Computed values

BiSbTe3 (P2/m) / PBE+D4 / atomic volume 33 Å³/atom
dhcp Al (P63/mmc), (0001) surface, 7.1 Å film / PBEsol+D3(BJ) (remark: doubtful) / work function 3.8 eV [lab value: Al (Fm-3m): work function = 4.25 eV (approximate value)]
carbon (Fmmm), two-dimensional structure, 1-layer-thick film / r2SCAN+rVV10 / work function 4.3 eV [lab value: C (graphene monolayer, P63/mmc): work function = 4.4 eV (monolayer, UPS)]
Al2InGaO6 (R3) / MACE-MPA-0+D3(BJ) (machine-learned potential) / Debye temperature Θ_D from the average sound velocity 664.5 K
aluminium nitride(10-10), 5.4 Å slab / DFT (PBEsol) (remark: doubtful: it includes the strain energy of another functional's geometry) / surface energy σ 2.1 J/m^2
ordered Zr0.2Ti0.8N(100) (C2/m), 4.4 Å slab / BLYP / work function 3.5 eV
GeBi2Te4, I substituting for Te (3-fold site) in a sheet, 1 in 16 / DFT-LDA (remark: doubtful: it includes the strain energy of another functional's geometry) / substitution energy E_sub -0.2 eV
MoSiAs (P4/nmm), Ge substituting for Si, 1 in 8 / PET-OMAD-S (machine-learned potential) / substitution energy E_sub 0.5 eV
AlInGaB3N3P3 (P3) / PET-OMat-S+D3(BJ) (machine-learned potential) / atomic volume 12 Å³/atom
ordered InGa0.5Al0.5O3 (R3) / DFT (PBEsol) / c33 245.2 GPa / c44 77.21 GPa / highest zone-center phonon frequency of the computed cell 652.8 1/cm / ΔH_mix relative to Ga3AlO6 (R3) and In3AlO6 (R3) 7.328 meV per atom / polycrystalline Poisson's ratio ν (Hill average) 0.291 / longitudinal wave velocity of the polycrystalline aggregate 6.681 km s⁻¹
ordered Sc0.5In0.5N (C2/m) / DFT (PBEsol) (remark: doubtful) / conduction-band effective mass 0.63 mₑ
germanium / GFN1-xTB (tight binding) / highest zone-center phonon frequency of the computed cell 227.2 1/cm
MgZn2O3 (P21), neutral oxygen-site vacancy (V_O) (next to 4 Zn), 24 atoms per supercell, pure elements as reference / DFT (PBE) / energy of formation 3.8 eV
SnSi3Ge4 (I212121), neutral Si vacancy (site 1 of 3), 32-atom cell, from the pure elements / r2SCAN meta-GGA (remark: doubtful: it includes the strain energy of another functional's geometry) / energy of formation 2.8 eV
copper(110), 7.5 Å slab / DFT (PBEsol) / work function 4.6 eV [lab value: work function = 4.48 eV (single crystal, (110) face, photoelectric yield)]
ordered Ge1.5Si1.5N4 (Pm), neutral nitrogen-site vacancy (V_N) (site 4 of 8), 28-atom supercell / DFT (PBE) (remark: doubtful) / total spin moment per cell 0.126 μ_B / highest spin moment of any atom 0.032 μ_B